DFT results

Crystal  Symmetry  Case  Theory  Cell volume per atom [Å³/atom]  measured
CaNiSi2  P63/mmc, No. 194  -1% uniaxial deformation along [0001]  DFT-r2SCAN  17.1  -
Zr2Mn3Al  R-3m, No. 166  pressurized to 5 GPa  optPBE-vdW  14.6  -
SrMoS3  Pm-3m  -  DFT (LDA)  20.6  -
Ni7Si  Fm-3m, No. 225  -2.4% uniaxial deformation along [111]  DFT-PBEsol  10.3  -
NpCo2  Fd-3m, No. 227  -  DFT-PBEsol  13.0  volume 14.56 Å³/atom (diffraction)
Ba2CdSe2F2  P-4m2, No. 115  -  DFT-PBEsol  24.2  -
Ca4Pt4Si3Ge  R3, No. 146  -  HSE12s  21.6  -
NiPd3Te6  R3m, No. 160  -  DFT-PBEsol  22.5  -
Zn7STe6  I-4m2, No. 119  -  DFT-r2SCAN  27.1  -
Sc4ZrCd5  P4/mmm, No. 123  -  DFT-PBEsol  21.1  -
La6AgAuO12  C2/m, No. 12  biaxially strained by -4.5% in the (001) plane  DFT-HSE06  14.9  -
Cs2ZnCl3F2  Amm2, No. 38  -  DFT-r2SCAN  27.3  -
TaIrCo2  Amm2, No. 38  -  MACE-MPA-0 (machine-learned potential)  13.3  -
Ag2HgSnS2Se2  Fmm2, No. 42  -  PET-OMat-S (machine-learned potential)  27.2  -
Sc2FeAlC  P4/mmm  at 6 GPa  DFT-HSE06  14.2  -
IrB  P-6m2, No. 187  -  SCAN  10.5  -
HfFe4Zn2Ge  P4/mmm  -  MACE-MPA-0 (machine-learned potential)  13.3  -
Mn5Au7  C2/m, No. 12  -  DFT-r2SCAN  16.7  -
C5H6N2O5  P-1, No. 2  pressurized to 2 GPa  HSE06+D3(BJ)  8.4  C5H6N2O5 (P-1) at ambient pressure: volume 9.51 Å³/atom (298 K, diffraction)
PtP2O2  R-3m, No. 166  -  rev-vdW-DF2  15.6  -
FeN3O3Br  P63mc  at 2 GPa  rVV10  15.6  -
Co2C  Pnnm  -1.5% uniaxial strain along [100]  PET-OMAD-S (machine-learned potential)  8.7  unstrained Co2C (Pnnm): volume 9.38 Å³/atom (diffraction)
Ni3C  R-3c, No. 167  -  DFT-PBEsol  9.5  -
Nb2Pt2Se5Te3  P3m1, No. 156  -  rVV10  24.7  -
brownmillerite Sr2Fe2O5  Pbcm, No. 57  -  SevenNet-0 (machine-learned potential)  14.1  Sr2Fe2O5 (Ima2): volume 13.57 Å³/atom (diffraction)
Rb3KBe2Pb2  Pm, No. 6  -  DFT-r2SCAN  36.9  -
K2CaPbBr6  Fm-3m, No. 225  -  DFT-r2SCAN  39.0  -
Hf5Pd3  P4/mmm  -  PET-OMat-S (machine-learned potential)  19.3  -
Mg5Pd4Pt  P4/mmm, No. 123  -  DFT-PBEsol  15.5  -
FeNi2Au  R-3m, No. 166  -  DFT-r2SCAN  13.0  -
Ru3Ga  Pm-3m, No. 221  -  revTPSS  13.7  -
RbYIn2I6  R3, No. 146  -  DFT-PBEsol  45.3  -